With DFT (r2SCAN), we obtain for gallium monofluoride (P4/nmm) a calculated min. direct gap of 2.12 eV.
With hybrid DFT (HSE06), we obtain for Mg9Te2Se5S2 (Pmn21) a calculated min. direct gap of 2.32 eV and a calculated band gap including spin-orbit coupling of 2.21 eV.
With r2SCAN+rVV10, we obtain for LuCuS2 (C2/m) a calculated min. direct gap of 1.61 eV.
Calculations on LaBiO3 (C2/m) with r2SCAN+U yield a calculated min. direct gap of 1.52 eV.
With hybrid DFT (HSE06), we obtain for PdPtSe2 (P42/m) a calculated min. direct gap of 0.85 eV and a calculated band gap including spin-orbit coupling of 0.60 eV.
With hybrid DFT (HSE06), we obtain for Be2SbI (I-42d) a calculated min. direct gap of 2.52 eV.
With r2SCAN+U, we obtain for copper molybdate (P42/m) a calculated min. direct gap of 1.56 eV.
With hybrid DFT (HSE06), we obtain for ordered W0.5Mo0.5S2 (Pc) a calculated min. direct gap of 2.03 eV and a calculated band gap including spin-orbit coupling of 1.41 eV. When W0.5Mo0.5S2 (alloy, 2H, P63/mmc) is measured, the smallest direct gap is 1.94 eV (80 K, reflectance spectroscopy). When W0.5Mo0.5S2 (alloy, P63/mmc) is measured, the band gap is 1.4 eV (photoluminescence at ambient conditions).
Calculations on BaLaMgFeO5 (P4mm) with hybrid DFT (HSE06) yield a calculated min. direct gap of 3.83 eV, a crystal density of 5.92 g cm⁻³ and an energy above the convex hull of competing phases of 34 meV per atom.
With hybrid DFT (HSE06), we obtain for NaGdI4 (P2/m) a calculated min. direct gap of 3.42 eV.
With hybrid DFT (HSE06), we obtain for Hf3Nb4N8 (P63/mmc) a calculated min. direct gap of 0.17 eV and a calculated band gap including spin-orbit coupling of 0.16 eV.
Calculations on AgSbTeO6 (P-31c) with hybrid DFT (HSE06) yield a calculated min. direct gap of 1.90 eV and a calculated band gap including spin-orbit coupling of 1.85 eV.
With hybrid DFT (HSE06), we obtain for HfSn2O6 (P42/mnm) a calculated min. direct gap of 4.21 eV, a calculated band gap including spin-orbit coupling of 4.22 eV, a crystal density of 7.72 g cm⁻³ and an energy above the convex hull of competing phases of 32 meV per atom.
Calculations on La3ScO6 (R-3) with hybrid DFT (HSE06) yield a calculated min. direct gap of 5.63 eV, a crystal density of 5.64 g cm⁻³ and an energy above the convex hull of competing phases of 32 meV per atom.
With hybrid DFT (HSE06), we obtain for ZnSn2O5 (Cmcm) a calculated min. direct gap of 3.04 eV, a calculated band gap including spin-orbit coupling of 2.81 eV, a crystal density of 6.10 g cm⁻³ and an energy above the convex hull of competing phases of 72 meV per atom.
Calculations on BaSm2O4 (Pnma) with hybrid DFT (HSE06) (remark: 4f levels left out) yield a calculated min. direct gap of 4.64 eV and a calculated band gap including spin-orbit coupling of 4.63 eV.